DFT results

hexagonal CdTe(101̄0) slab by r²SCAN+rVV10 → semilocal electron affinity 4.32 eV, semilocal ionisation energy 5.54 eV; vs experimental value: CdTe (F-43m): ionisation energy 5.8 eV; CdTe (zinc blende, F-43m): electron affinity 4.3 eV
Cd₄(BH₄)I₇ (P3m1) by r²SCAN+rVV10 → density 5.27 g/cm³, energy above competing phases 27 meV/atom, cohesive energy 2.41 eV/atom
CoHPO₃·H₂O (Ama2) by harmonic phonons (r²SCAN+U+rVV10, with PBEsol+U's Born charges) → lowest optical phonon at Γ (negative if imaginary) by r2SCAN+U 125 cm⁻¹, highest phonon at Γ without the LO shift by r2SCAN+U 3619 cm⁻¹, lowest phonon among the waves that double the cell (negative if imaginary) by r2SCAN+U -55 cm⁻¹, most imaginary phonon (negative, or 0 if there is none) by r2SCAN+U -55 cm⁻¹, top of the phonon spectrum by r2SCAN+U 3647 cm⁻¹
KAs (P2₁2₁2₁) by r2SCAN → shear modulus 9 GPa, Young's modulus 23 GPa
Li4Sn (I4/m) by r²SCAN+rVV10 → formation energy -0.38 eV/atom
Mg₃ZnO₄(0 1 0) slab (Pmn2₁) by the study of adsorption in HSE06+D4 (starting from r²SCAN's structures) → adsorption energy of H by HSE06+D4 0.29 eV
Mo3Au2N2 (P63/mmc), (0001) surface by the study of adsorption in HSE06 (starting from r²SCAN's structures) → adsorption energy of CO by HSE06 -0.44 eV
CdAl₂SnN₄ (Pc) by r²SCAN+rVV10 → volume 12.6 Å³/atom
YAlO3 (C2/c) by r2SCAN → volume 10.2 Å³/atom; vs experimental value: YAlO3 (P63/mmc): volume 12.34 Å³/atom (diffraction)
ThMo2O8 (P4/nnc) by r2SCAN → formation energy -2.71 eV/atom; vs experimental value: ThMo2O8 (phase not stated): formation enthalpy -2742.2 kJ/mol (298.15 K, solution calorimetry)
Li₂Zr₃Sn₃N(101̄0) slab (P6₃/mcm), slab: large by BEEF-vdW, on RPBE's structures → adsorption energy of H by BEEF-vdW -0.13 eV
Cu₄ZnGa₂GeS₈ (P4̄2m) by r²SCAN+rVV10 → formation energy -0.63 eV/atom
Ca2BeP2 (Ibam) by r²SCAN+rVV10 → bulk modulus 67 GPa
LaP₃O₉ (C222₁) by r2SCAN → mean surface energy of the equilibrium shape 0.61 J/m², share of the equilibrium shape on its main form of face 52 %, flatness of the equilibrium shape 1.07, elongation of the equilibrium shape 1.28, sphericity of the equilibrium shape 0.86, formation energy of a 5 nm particle -2.654 eV per atom
Ba5Fe5In2(SO4)12 (P-1) by r²SCAN+U → volume 13.8 Å³/atom
Ti₃BO(0 3 1) slab (Pmn2₁) by r2SCAN → surface energy 2.45 J/m2